Simulation summary

[HSEsol] Zr11VO24 (space group Pmm2), +1% equibiaxial strain in (001): net magnetization = 0.03 μB/atom
[PBE] rock-salt TiC (remark: without LO-TO splitting): top zone-centre optical mode = 512 cm-1
[r2SCAN] GaTe, two-dimensional crystal: ionisation energy = 5.52 eV
[PBE+D3(BJ)] NbZrGe2O8 (space group Pmm2) (remark: doubtful): mean density of states in a window of roughly ±0.4 eV centred on EF = 0.202 states/eV per atom
[PBE+U] Mg2NiV2O8 (space group Cmce): maximum atom-resolved spin moment = 1.780 Bohr magnetons
[AM05] CrCoAs (space group P-62m) (remark: not the ground state): mean density of states in a window of roughly ±0.2 eV centred on EF = 1.084 states/eV per atom, spin polarisation of the electronic states near the Fermi level = 19.38 %, maximum atom-resolved spin moment = 2.499 Bohr magnetons
[WC] LiPdGa2 (space group Fm-3m): lowest q = 0 optical phonon frequency ν_opt (minus sign if imaginary) = 133.1 cm-1
[PBE] WC-type NbN (space group P-6m2), +1% equibiaxial strain in (0001) (remark: without LO-TO splitting): top zone-centre optical mode = 509 cm-1
[PBEsol] ordered WSe1.5S0.5, two-dimensional crystal (remark: doubtful): CBM effective mass = 0.44 m_0
[PBEsol] SrCO3 (space group R-3c), at the lattice parameters of CaCO3: average distance from each atom to its closest neighbor = 1.496 Å, average Sr-site bond length (6 nearest neighbors) = 2.357 Å
[PBEsol] Hf2Te2P, two-dimensional crystal: mean density of states in a window of roughly ±0.2 eV centred on EF = 0.343 states/eV per atom
[PBE+U] CsVO3 (space group Pbcm): unit-cell edge length a = 5.676 Å, unit-cell parameter b = 12.54 Å, lattice parameter c = 5.879 Å [observed: a = 5.393, b = 12.249, c = 5.786 Å (diffraction, on the paper's own axes)]
[r²SCAN+D3(BJ)] TiOCl (space group Pmmn), +3% equibiaxial strain in (001): lattice strain perpendicular to the (001) planes = -2.743 %
[r2SCAN] Nb2RuPt (space group P4/mmm) (remark: doubtful): mean density of states in a window of roughly ±0.2 eV centred on EF = 0.755 states/eV per atom
[PBE] Sr2TiN2Br2 (space group I4/mmm): V/N = 21.0 Å³/atom
[r2SCAN] BaLaAlO4 (space group I4mm): density = 6.424 g/cm^3, average distance from each atom to its closest neighbor = 2.129 Å, unit-cell edge length a = 3.848 Å, lattice parameter c = 12.82 Å, average Ba-site bond length (9 nearest neighbors) = 2.726 Å